Simulation summary

WH (space group No. 194) by r2SCAN+SOC => near-Fermi-level density of states (DOS, window half-width ≈ 0.4 eV) 0.330 states/eV per atom
Cd₂Zn₅S₄Se₃ (space group No. 160) by Stillinger-Weber (force field) => bulk elastic modulus 74 GPa
Mg₄Pt₂InAl (space group No. 187) by HSE06 => near-Fermi-level density of states (DOS, window half-width ≈ 0.2 eV) 0.249 states/eV per atom
rhombohedral Al4C3 (space group R-3m), -2% biaxial strain in the (10-10) plane by r²SCAN => cell parameter a 3.344 Å, unit cell dimension c 24.43 Å, ρ 3.079 g/cm3, mean NN distance 1.935 Å, shortest C nearest-neighbour distance 1.885 Å, longest C–neighbour distance in the first coordination sphere 2.190 Å; vs measured: unstrained Al4C3 (9R, R-3m): a = 3.33, c = 24.89 Å (X-ray diffraction); unstrained Al4C3 (R-3m): density 2.99 g/cm³ (theoretical density)
Mg5ZnS2Se2Te2 (space group P1) by HSE06 => computed E_g 2.60 eV
SrHfIrAl (space group No. 216) by OFR2 => formation energy -0.16 eV per atom
Ga₂Al₂N₃P (space group No. 156), on the lattice of In2Al2N3P by r²SCAN => near-Fermi-level density of states (DOS, window half-width ≈ 0.2 eV) 0.063 states/eV per atom
Ti₂Pd (space group No. 129) by GGA-PBEsol => average volume per atom 15.8 Å3/atom; vs measured: Ti2Pd (I4/mmm): volume 16.00 Å³/atom (diffraction)
BaNi2As2 (space group P-3m1) by AM05 => near-Fermi-level density of states (DOS, window half-width ≈ 0.2 eV) 0.604 states/eV per atom
Cd₂Al₂S₂Se₃ (space group No. 164) by PET-MAD-S 1.6+D3(BJ) (machine-learned potential) (remark: without LO-TO splitting) => highest optical phonon frequency at Γ 563 cm⁻¹
MgCdZr₂Zn₂ (space group No. 74) by GGA-PBEsol => average volume per atom 18.8 Å3/atom
chalcopyrite CuInS₂ (space group No. 122) by AM05 (remark: doubtful: the gap is so narrow that the bands may be crossed or inverted) => computed E_g 0.08 eV; vs measured: band gap 1.5 eV (chalcopyrite, 298 K)
CdHgZn₅Te₇ (space group No. 160) by GGA-PBEsol => m_e* 0.05 m_0
AuF2 (space group Cmce), +2% uniaxial strain along [001] by HSE06+D3(BJ) => min. optical phonon freq. at Γ (imag. as negative) -396.1 cm⁻¹
Pd3CuNi2In6 (space group R-3) by r²SCAN => ρ 8.652 g/cm3, mean NN distance 2.613 Å, cell parameter a 7.059 Å, unit cell dimension c 15.87 Å, average of the 8 shortest interatomic distances from the Ni site 2.641 Å
Sc4SeS3Cl4 (space group Fmm2) by HSE06+D3 => computed E_g 2.89 eV